Simulation summary

## InGaBAl3P6 (Cm)
PET-OMat-S (machine-learned potential) results
G_Hill: 43.11 GPa
polycrystalline Young's modulus (Hill): 110.0 GPa
largest normal-mode wavenumber at the simulation cell's Brillouin-zone center: 655.9 cm-1
formation energy referenced to the Cm phases of InGa2Al3P6 and InB2Al3P6: 28.06 meV atom⁻¹

## MgZnAl4O8 (F-43m)
PBEsol results
G_Hill: 101.5 GPa
polycrystalline Young's modulus (Hill): 260.0 GPa
largest normal-mode wavenumber at the simulation cell's Brillouin-zone center: 750.1 cm-1
formation energy referenced to the Fd-3m phases of ZnAl2O4 and MgAl2O4: -1.759 meV atom⁻¹
ν_VRH: 0.280
polycrystalline longitudinal sound velocity: 9.043 km s⁻¹

## HfSnS2Se2 (P2/m)
SevenNet-0+D3(BJ) (machine-learned potential) results
G_Hill: 16.82 GPa
polycrystalline Young's modulus (Hill): 43.31 GPa
ν_VRH: 0.287

## Zr4CN3 (Pm-3m)
r2SCAN results
G_Hill: 166.9 GPa
polycrystalline Young's modulus (Hill): 411.5 GPa
formation energy referenced to the Fm-3m phases of ZrN and ZrC: -32.69 meV atom⁻¹

## MgSc4In2HfO12 (C2)
MACE-MPA-0+D3(BJ) (machine-learned potential) results
G_Hill: 23.72 GPa
polycrystalline Young's modulus (Hill): 66.43 GPa
largest normal-mode wavenumber at the simulation cell's Brillouin-zone center: 756.2 cm-1
ν_VRH: 0.400
polycrystalline longitudinal sound velocity: 5.498 km s⁻¹
shear sound speed (polycrystalline): 2.243 km s⁻¹

## zinc blende InP
PBE results
G_Hill: 31.43 GPa
polycrystalline Young's modulus (Hill): 80.21 GPa
elastic constant C11: 87.13 GPa
elastic constant C12: 45.97 GPa
elastic constant C44: 41.75 GPa
ν_VRH: 0.276
experimental value: shear modulus = 34 GPa, Young's modulus = 89 GPa, C11 = 101.1 GPa, C12 = 57.6 GPa (single crystal, 298 K), C44 = 46 GPa (cubic ZnS structure), Poisson's ratio = 0.369 (zincblende, single crystal, 300 K, stress and transverse strain within {111} plane, from measured elastic constants, ultrasonic wave velocities)

## InGa3Sb4 (P-43m)
PET-MAD-S 1.6+D3(BJ) (machine-learned potential) results
G_Hill: 25.86 GPa
polycrystalline Young's modulus (Hill): 65.76 GPa
largest normal-mode wavenumber at the simulation cell's Brillouin-zone center: 214.7 cm-1
formation energy referenced to the F-43m phases of InSb and GaSb: 17.13 meV atom⁻¹
ν_VRH: 0.271
H_V (empirical estimate): 3.906 GPa

## HfTi4N5 (I4/m)
MACE-MPA-0 (machine-learned potential) results
G_Hill: 147.9 GPa
polycrystalline Young's modulus (Hill): 371.8 GPa
elastic constant C11: 484.8 GPa
elastic constant C12: 146.6 GPa
elastic constant C13: 123.8 GPa
elastic constant C33: 535.6 GPa
experimental value: Ti0.8Hf0.2N (alloy, Fm-3m): Young's modulus = 447 GPa (film, Berkovich nanoindentation)

## InGaPAs (Pmm2)
PET-MAD-S 1.6+D3(BJ) (machine-learned potential) results
G_Hill: 35.88 GPa
polycrystalline Young's modulus (Hill): 91.31 GPa
ν_VRH: 0.272
polycrystalline longitudinal sound velocity: 4.761 km s⁻¹
shear sound speed (polycrystalline): 2.663 km s⁻¹
Debye characteristic temperature from elastic data: 306.7 K

## Hf3W3C5 (Cm)
PET-OMat-S (machine-learned potential) results
G_Hill: 159.9 GPa
polycrystalline Young's modulus (Hill): 389.5 GPa
ν_VRH: 0.218

## BaCa2NSb (P4/mmm)
PBEsol results
G_Hill: 39.83 GPa
polycrystalline Young's modulus (Hill): 95.34 GPa
elastic constant C11: 111.3 GPa
elastic constant C12: 43.59 GPa
elastic constant C13: 16.29 GPa

## Si12C10SnGe (Amm2)
MACE-MPA-0 (machine-learned potential) results
G_Hill: 96.36 GPa
polycrystalline Young's modulus (Hill): 243.3 GPa
largest normal-mode wavenumber at the simulation cell's Brillouin-zone center: 805.0 cm-1
formation energy referenced to the Pmm2 phases of Si6C5Ge and Si6C5Sn: 1.904 meV atom⁻¹
ν_VRH: 0.263
polycrystalline longitudinal sound velocity: 8.991 km s⁻¹